{"formula": "GaTe", "case": "neutral v_Te in a sheet, with +2.4% equibiaxial in-plane strain applied to a 36-atom cell", "xc": "HSE06 hybrid DFT", "remark": "doubtful", "E_vac − E_VBM [eV]": 5.2}
{"formula": "Ga2InN3", "sg": "P3m1, trigonal", "case": "neutral v_N (site 3 of 6), periodic cell with 36 atoms", "xc": "PBE+D3", "calculated largest Eg near the Fermi energy [eV]": 0.756, "calculated ε(lowest unoccupied) − ε(highest occupied) [eV]": 0.000}
{"formula": "ordered MoS0.5Se1.5", "sg": "P2/m, monoclinic", "case": "2D form, 3L", "xc": "HSE06@PBE", "remark": "doubtful", "electron affinity (EA) [eV]": 3.6}
{"formula": "GeSiO4", "sg": "P21/c", "case": "(010) surface, 8.6 Å film", "xc": "DFT (PBEsol)", "nearest-neighbor distance averaged over all atoms [Å]": 1.768, "extent of the slab's atomic coordinates along the surface normal [Å]": 8.375, "shortest nearest-neighbor distance [Å]": 1.710}
{"formula": "LaSi2NbO8", "sg": "I-4m2, tetragonal", "case": "Ge_Si (site 1 of 2), sublattice concentration 1/8", "xc": "DFT (PBEsol)", "remark": "doubtful", "average distance from the impurity site to the 4 nearest atoms [Å]": 1.748}
{"formula": "alpha-quartz GeO2", "sg": "P3221", "expt.": "band gap = 6.6 eV (hexagonal, quartz type)", "xc": "rSCAN", "calculated largest Eg near the Fermi energy [eV]": 4.068, "calculated ε(lowest unoccupied) − ε(highest occupied) [eV]": 4.068}
{"formula": "NbTa5N6", "sg": "Pm, monoclinic", "case": "neutral Nb_Ta (site 5 of 5), 24-atom cell, chemical potentials of the pure elements", "xc": "r²SCAN+rVV10", "E_f [eV]": 0.0}
{"formula": "GaAlNAs", "sg": "P3m1", "case": "neutral N vacancy (next to 1 Al and 3 Ga), 32-atom cell", "xc": "DFT (PBE)", "density of states within about 0.4 eV of the Fermi energy [states/eV per atom]": 0.135}
{"formula": "PtNa2H6 (110)", "sg": "Fm-3m, cubic", "case": "slab thickness = 7.7 Å", "xc": "DFT (PBEsol)", "surface energy [J m⁻²]": 0.3}
{"formula": "AlRu", "sg": "P4/mmm, tetragonal", "case": "with +3% equibiaxial strain applied parallel to (001)", "xc": "DFT (PBEsol)", "density of states within about 0.4 eV of the Fermi energy [states/eV per atom]": 0.759}
{"formula": "AlNbTiC", "sg": "P-3m1, trigonal", "case": "vanadium-for-Nb substitution, 12.5% V doping", "xc": "DFT (PBEsol)", "cell length a [Å]": 3.051, "unit-cell parameter c [Å]": 13.72, "average distance from the impurity site to the 3 nearest atoms [Å]": 2.051, "relative change in mean atomic volume [%]": -1.177}
{"formula": "ordered Sn0.2Si0.3Ge0.5", "sg": "Cm, monoclinic", "xc": "PET-OMat-S (machine-learned potential)", "mean atomic volume [Å³ per atom]": 25}
{"formula": "rocksalt ScN (001)", "sg": "Fm-3m, cubic", "case": "slab thickness = 18.0 Å", "xc": "DFT-LDA", "work function Φ [eV]": 3.9}
{"formula": "VHfN2 (11-20)", "sg": "P-6m2, hexagonal", "case": "slab thickness = 7.1 Å", "xc": "DFT-LDA", "work function Φ [eV]": 2.8}
{"formula": "RuCuAl4", "sg": "R-3m", "xc": "DFT (PBE)", "density of states within about 0.4 eV of the Fermi energy [states/eV per atom]": 0.402}
{"formula": "Mg2CdZn3O6", "sg": "P31m", "xc": "SevenNet-0 (machine-learned potential)", "transverse wave speed cT in a polycrystalline solid [km/s]": 2.807, "Debye temperature (elastic) [K]": 399.8}
{"formula": "NiSi (100)", "sg": "Pmmn, orthorhombic", "case": "slab thickness = 8.9 Å", "xc": "DFT (PBE)", "remark": "doubtful: it includes the strain energy of another functional's geometry", "surface energy [J m⁻²]": 1.5}
{"formula": "cubic SnBaO3", "sg": "Pm-3m, cubic", "expt.": "a = 4.117 Å (cubic), density = 7.24 g/cm³ (cubic, 298 K)", "xc": "DFT (PBE)", "cell length a [Å]": 4.172, "mass density [g/cc]": 6.954, "nearest-neighbor distance averaged over all atoms [Å]": 2.259, "average bond length from Ba to its 12 closest atoms [Å]": 2.950}
{"formula": "2H-NbLiS2", "xc": "MS2", "calculated largest Eg near the Fermi energy [eV]": 0.828, "calculated ε(lowest unoccupied) − ε(highest occupied) [eV]": 0.828}
{"formula": "Ti3GeO8", "sg": "P2/m, monoclinic", "case": "neutral v_Ti (site 2 of 2), periodic cell with 48 atoms", "xc": "DFT (PBE)", "remark": "doubtful", "net spin magnetisation per cell [μB]": 0.380, "maximum spin magnetic moment on a single atom [μB]": 0.025}
{"formula": "BiSbSTe2", "sg": "R3m, rhombohedral", "case": "2D form, 1L", "xc": "PBE+D3(BJ)", "ΔEf [eV per atom]": -0.1}
{"formula": "YLa5O9", "sg": "Cm, monoclinic", "case": "neutral v_O (site 4 of 9), 45-atom cell, chemical potentials of the pure elements", "xc": "r2SCAN meta-GGA", "E_f [eV]": 6.8}
{"formula": "Bi2Sb4Te9", "sg": "C2/m, monoclinic", "case": "2D form, 1L", "xc": "PBE+D3(BJ)", "directional harmonic mean hole mass ⟨1/mh*⟩⁻¹ [m_0]": 0.718}
{"formula": "WReS4", "sg": "Cm", "xc": "r²SCAN+rVV10", "density of states within about 0.2 eV of the Fermi energy [states/eV per atom]": 0.409}
{"formula": "ZrSiC2", "sg": "P63mc", "case": "(11-20) surface, 8.2 Å film", "xc": "DFT (PBEsol)", "calculated energy gap [eV]": 0.9}
{"formula": "ordered In0.5Al0.5Bi (11-20)", "sg": "R-3m, rhombohedral", "case": "slab thickness = 4.3 Å", "xc": "DFT-LDA", "E_vac − E_VBM [eV]": 4.7}
{"formula": "SrCa3Si8", "sg": "C222", "xc": "r2SCAN meta-GGA", "average bond length from Ca to its 12 closest atoms [Å]": 3.212}
{"formula": "Al3In2B3N8", "sg": "Pm, monoclinic", "xc": "DFT (PBEsol)", "calculated energy gap [eV]": 1.9}
{"formula": "SnSi3H", "case": "2D form, outermost H replaced by F", "xc": "DFT (PBEsol)", "E_vac − E_VBM [eV]": 6.6}
{"formula": "fluorite-type Al2Pt", "expt.": "band gap = 0 eV (a metal, no gap)", "xc": "PBEsol+SOC", "calculated energy gap [eV]": 0.0}
{"formula": "full-Heusler Ga2IrLi", "expt.": "a = 6.004 Å (diffraction)", "xc": "r2SCAN meta-GGA", "cell length a [Å]": 6.029}
{"formula": "Al5GaN6", "sg": "P31m, trigonal", "xc": "WC", "remark": "doubtful: it includes the strain energy of another functional's geometry", "ΔEf [eV per atom]": -1.5}